DFT results

Crystal  Symmetry  Method  Result  experiment
YCrMoN4  P4122  r²SCAN  largest atomic magnetic moment 2.33 μB; net magnetization 0.00 T; ferromagnetic stabilization energy relative to the lowest competing magnetic order -45 meV per magnetic atom  -
orthorhombic iridium monosilicide  -  r²SCAN  atomic volume 14.1 A^3/atom  volume 13.99 Å³/atom (diffraction)